Computed values

Compound, Space group, Functional, Net moment [μB/atom], measured
monoclinic ordered CsHg0.75Zn0.25In0.5Al0.5Te3, C2/c, r2SCAN meta-GGA, 0.00, -
tetragonal intermetallic Mg3Pd5Cu, I4mm, r2SCAN meta-GGA, 0.00, -
(SF3)(BF4), P213, r²SCAN+rVV10, 0.00, -
Sc4Ti3O12, P-1, r2SCAN meta-GGA, 0.00, -
tetragonal vanadium ruthenium silicide V11RuSi4, I-42m, r2SCAN meta-GGA, 0.00, -
beta-FeNaO2, -, r²SCAN+U, 0.00, "FeNaO2 (R-3m): saturation moment per atom 1.25 μB (in a saturating field, pulsed-field magnetization to 25 T)"
hexagonal Sn3Ca2Si3O11, P-6, r²SCAN+rVV10, 0.00, -
ScZrSbTe, Pmma, r²SCAN+rVV10, 0.00, -